Computed values

formula  symmetry  system  theory  remark  theoretical smallest direct gap [eV]  measured
GaAlN2  P3m1  +1% biaxial strain in the (0001) plane  HSE06@PBE  -  4.107  -
tetragonal PbTiO3  -  -  r2SCAN meta-GGA  -  2.555  -
B1 Ga1 P2  P3m1  -0.8% (0001) biaxial strain  HSE06@PBE  -  1.937  -
Br1 I1 O6 Rb2  R3m  +1% (10-10) biaxial strain  GGA-PBEsol  -  3.197  -
ordered In0.75Al0.25N  Pm  -  r2SCAN+D4  -  0.742  -
Hf1 Pt1 Se4  C2/m  +2% (100) biaxial strain, out-of-plane dimension fixed  HSEsol  -  1.247  -
MgHgZn2Te4  P-4m2  -0.75% uniaxial strain along [100]  GGA-PBEsol  -  0.591  -
Ta2NbPO10  Pm  -  GGA-PBE  -  1.457  -
ilmenite-type ZnSiO3  R-3  -  GGA-PBE  -  3.792  -
Cd2SnGeO6  R3  +2.4% biaxial strain in the (0001) plane  HSE06@PBE  -  2.393  -
Hf2 S6 Zr1  R-3  +2% (0001) biaxial strain  GW (G₀W₀@PBE)  -  2.519  -
Ba1 O6 Pb1 Zr2  P4/mmm  -  DFT-LDA  -  3.426  -
Al3 As2 Ga1 P2  R3m  -  PBE0  -  3.242  -
Sn2SSe  R-3m  at 2 GPa  HSE06@PBE  doubtful: the gap is so narrow that the bands may be crossed or inverted  0.142  -
ferroelectric orthorhombic ZrO2  -  +3% (100) biaxial strain, out-of-plane dimension fixed  HSE06@PBE  -  5.843  unstrained ZrO2 (monoclinic, P21/c): smallest direct gap = 5.3 eV (electron energy loss spectroscopy)
ordered Sn0.375Si0.625  C2/c  -  PBE0@PBE  -  1.642  -
rock-salt LiCl  -  -  HSE06@PBE  -  7.571  band gap = 9.4 eV
LaYSc2O6  P-3m1  on the lattice of LaYAl2O6  GGA-PBEsol  -  3.367  -
Mo1 Se1 Te1  R3m  [1-100]–[0001] shear strain: +3%  LDA (VWN)  -  1.363  -
In1 Li1 O2  I4_1/amd  -3.6% (001) biaxial strain, out-of-plane dimension fixed  HSE06@PBE  -  4.531  -
In1 N3 Sc2  Immm  -  revPBE  -  1.708  -
Al2 Ga1 N4 Y1  P3m1  -3% uniaxial strain parallel to [0001]  GW (G₀W₀@PBE)  -  3.570  -
orthorhombic perovskite KNbO3  -  -  TPSS  -  3.203  -
β-Li3AsO4  -  +1.5% (001) biaxial strain, out-of-plane dimension fixed  r2SCAN+D4  -  4.806  -
Ge1 Hf2 O8 Si1  I-4  -  HSE06@PBE  -  6.612  -
Br3 Cl3 Cs2 Cu2  Fmm2  same cell size and shape as Cs2Au2Br3Cl3  GGA-PBEsol  -  0.530  -
ordered GaSe0.5S0.5  -  2D sheet, ε_biax = +1% in plane  r2SCAN meta-GGA  -  2.922  -
ordered Zr0.5Hf0.5Se2  P-4m2  -  GGA-PBEsol  -  0.251  -
PbSrTi2O6  P4/mmm  at 10 GPa  WC  -  1.541  -
N2 O1 Ti2  Cmc2_1  -  HSEsol  -  3.236  -
GeSnO2  P4mm  on the lattice of CdSnO2  HSE06@PBE  -  2.537  -
Pb3 Se2 Sn2 Te3  I4mm  -3% uniaxial strain parallel to [110]  r2SCAN meta-GGA  -  0.408  -